1. tetragonal Ta3MoN2 [P4mm]: r²SCAN bulk modulus K 307 GPa
2. orthorhombic Sc5TeSe4 [Immm]: r²SCAN formation energy from the elements -1.67 eV atom⁻¹
3. NaGeSbO5 [C2/c]: r²SCAN formation energy from the elements -1.81 eV atom⁻¹
4. orthorhombic TaRuB(311) slab [Pmma]: r²SCAN+rVV10 γ_surf 3.20 J/m2
5. orthorhombic CsBaAsS4 [Pnma]: r²SCAN volume per atom 30.5 A^3/atom [observed: volume 29.52 Å³/atom (220 K, diffraction)]
6. monoclinic Mg2SnF6 [C2/c]: r²SCAN+U, scaled to measurement r²SCAN+U emission energy E_em of Mn²⁺ 2.09 eV
7. hexagonal Li2BaAu3(20-21) slab [P6/mmm]: r²SCAN+rVV10 γ_surf 0.72 J/m2
8. orthorhombic PbGeS2 [Pmc21]: optB86b-vdW crystal density 6.15 g/cm³, energy above the lowest-energy combination of other phases 11 meV per atom
9. rhombohedral Gd3Fe2Ni7(0001) slab [R-3m], slab: large: RPBE ΔE_ads(H2O) at the RPBE level -0.59 eV, ΔE_ads(NH3) at the RPBE level -0.67 eV, difference in adsorption energies ΔΔE_ads(H2O − NH3) at the RPBE level 0.078 eV
10. monoclinic CaSbF5(20-1) slab [Cc]: r²SCAN γ_surf 0.29 J/m2
11. monoclinic Cd5ZnO6 [C2/m], Be interstitial defect (Be_{i}): r²SCAN (remark: may include the filling of a band) interstitial beryllium binding energy 1.09 eV
12. Ti(CO3)2 [P21/c]: r²SCANh computed VBM–CBM gap 3.23 eV
13. Cu2ZnSiSeS3 [Cm]: HISS computed HISS band gap 2.81 eV, computed HISS minimum direct gap minus fundamental gap 0.00 eV
14. orthorhombic CdZn2O3 [Cmc21]: r²SCAN crystal density 6.14 g/cm³, energy above the lowest-energy combination of other phases 24 meV per atom, cohesive energy per atom 3.55 eV atom⁻¹
15. monoclinic NaCuO2 [C2/m], neutral O vacancy (V_{O}), oxygen-rich environment: r²SCAN E_f 2.38 eV
16. MgCdSeS [Pca21]: r²SCAN shear modulus 18 GPa, modulus of elasticity 47 GPa